Computed values

MgAg$_2$SiS$_4$ (I$\bar{4}$2m, No. 121), (100) facet, 11.0 Å film | DFT-LDA | ionization potential 6.37 eV
Sc$_4$SnBiN$_2$ (P$\bar{6}$m2, No. 187), (11$\bar{2}$0) facet, 8.3 Å film | r2SCAN+D3(BJ) | WF 3.48 eV
Pb6S5Te (P2/m), (110) surface, 11.0 Å film | GGA-PBEsol | electron affinity 4.13 eV
La$_2$SiBr$_2$ (P$\bar{3}$m1, No. 164) | r2SCAN+D3(BJ) | a-axis length 4.407 Å | c lattice constant 9.908 Å
Y$_3$Sc$_2$InN$_6$ (C2/m, No. 12) | GGA-PBEsol | minimum optical phonon frequency ω$_{min}$ at the Γ point (imaginary modes negative) -48.92 cm^-1
SrAgIn2 (Cmcm), neutral In-on-Sr antisite, 32-atom cell | r²SCAN | average outward relaxation of the first-neighbor shell around the defect -0.048 Å | displacement d$_{max}$ of the most displaced host atom 0.175 Å
HgSbP (P3m1, No. 156), (11$\bar{2}$0) facet, 7.7 Å film | PBEsol+D3 | ionization potential 4.46 eV
Sn3PtS8 (R-3m), neutral Pt-on-S antisite (next to 3 Sn), 24-atom cell | r2SCAN+D3(BJ) | average outward relaxation of the first-neighbor shell around the defect -0.106 Å | displacement d$_{max}$ of the most displaced host atom 0.166 Å
zinc metatitanate (ZnTiO$_3$) (P$\bar{1}$, No. 2), (001) facet, 10.0 Å film | optB86b-vdW | ionization potential 7.48 eV
Ga5P2Sb3 (Imm2) | PET-OMAD-S (machine-learned potential) | minimum optical phonon frequency ω$_{min}$ at the Γ point (imaginary modes negative) 49.92 cm^-1
lithium manganese dioxide (LiMnO$_2$) (Fddd, No. 70) | B3LYP | calculated largest gap near E$_F$ 3.795 eV | calculated highest occupied to lowest unoccupied eigenvalue gap 3.795 eV | largest local spin magnetic moment μ$_{spin}$ 3.397 μB [measured: LiMnO2 (Pmmn): ordered moment 3.69 μB (for Mn, 11 K, neutron powder diffraction)]
Zr$_3$InC (Pm$\bar{3}$m, No. 221), neutral interstitial boron atom, 40-atom cell, from the pure elements | PET-MAD-S 1.6 (machine-learned potential) | E$_{form}$ 0.46 eV